First-principles data

At the LDA (VWN) level, EuCd2Ag3 [Cmmm] shows a maximum spin magnetic moment on a single atom of 6.758 μ_B.
According to PBE+U, GdLaCo10 [Pmmm] has a maximum spin magnetic moment on a single atom of 7.050 μ_B.
According to LDA+U, ScBi2FeO6 [R3] (biaxially strained by +0.75% in the (0001) plane) (remark: not the ground state) has a maximum spin magnetic moment on a single atom of 4.202 μ_B.
According to PBEsol, Li3Fe3TeO8 [R-3m] (+1.6% uniaxial strain parallel to [0001]) has a maximum spin magnetic moment on a single atom of 3.742 μ_B, an energy relative to the unstrained structure of 0.775 meV/atom and a stress along the uniaxial loading direction (positive for tension) of 1.967 GPa.
According to r²SCAN, AgCdCrF6 [P-31c] has a maximum spin magnetic moment on a single atom of 2.870 μ_B.
According to r²SCAN, Sr3MnGe2O9 [C2/c] has a maximum spin magnetic moment on a single atom of 2.760 μ_B.
According to PBEsol, NaV2O5 [Pmmn] (pressure: 3 GPa) has a maximum spin magnetic moment on a single atom of 0.527 μ_B.
According to PW91, CrVO4-type PVO4 [Cmcm] (-3.6% uniaxial strain along [100]) (remark: not the ground state) has a maximum spin magnetic moment on a single atom of 1.908 μ_B. When unstrained PVO4 (Cmcm) is measured, the ordered moment is 0.8 μB (for V, 2 K, neutron powder diffraction).
At the r²SCAN level, AgCoCrO4 [Imma] shows a maximum spin magnetic moment on a single atom of 2.660 μ_B.
According to PBEsol, hexagonal perovskite RbNiCl3 (uniaxial strain ∥ [0001]: +2%, transverse dimensions constant) has a maximum spin magnetic moment on a single atom of 1.428 μ_B. As measured, unstrained RbNiCl3 (hexagonal, P63/mmc) has an ordered moment of 1.5 μB (for Ni, 4.2 K).
At the PBEsol level, Sr2WMoO6 [Fm-3m] (remark: doubtful: differences from other cells or methods may come from unequal k-meshes, smearings or other settings) shows a maximum spin magnetic moment on a single atom of 0.286 μ_B.
According to r²SCAN, Mg3MnO4 [C2/m] has a maximum spin magnetic moment on a single atom of 4.160 μ_B.